First-principles data

At the MACE-MPA-0 (machine-learned potential) level, trigonal TiSn₂C₃ (P3m1) (remark: without LO-TO splitting) shows a highest zone-center phonon of 969 cm-1.

According to DFT (PBE), AgAl (P-6m2) (+0.8% biaxial strain in the (0001) plane) (remark: without LO-TO splitting) has a highest zone-center phonon of 248 cm-1.

At the DFT (r2SCAN) level, rock-salt YSb (Fm-3m) (remark: without LO-TO splitting) shows a highest zone-center phonon of 159 cm-1.

At the PET-OMat-S (machine-learned potential) level, Sc3CoB2C2 (Imm2) (remark: without LO-TO splitting) shows a highest zone-center phonon of 1096 cm-1.

At the WC level, rock-salt TaC (Fm-3m) (remark: without LO-TO splitting) shows a highest zone-center phonon of 555 cm-1.

At the rigid-ion Morse (force field) level, rocksalt BaO (Fm3̄m) (remark: without LO-TO splitting) shows a highest zone-center phonon of 273 cm-1. Measurements on it find a highest zone-centre phonon of 146 cm⁻¹ (infrared TO mode).

According to PET-MAD-S 1.6 (machine-learned potential), tetragonal Pb₂CaCl₆ (I4/mmm) (remark: without LO-TO splitting) has a highest zone-center phonon of 274 cm-1.

At the MACE-MPA-0 (machine-learned potential) level, trigonal Zr₃Nb₃C₄ (P3m1) (remark: without LO-TO splitting) shows a highest zone-center phonon of 549 cm-1.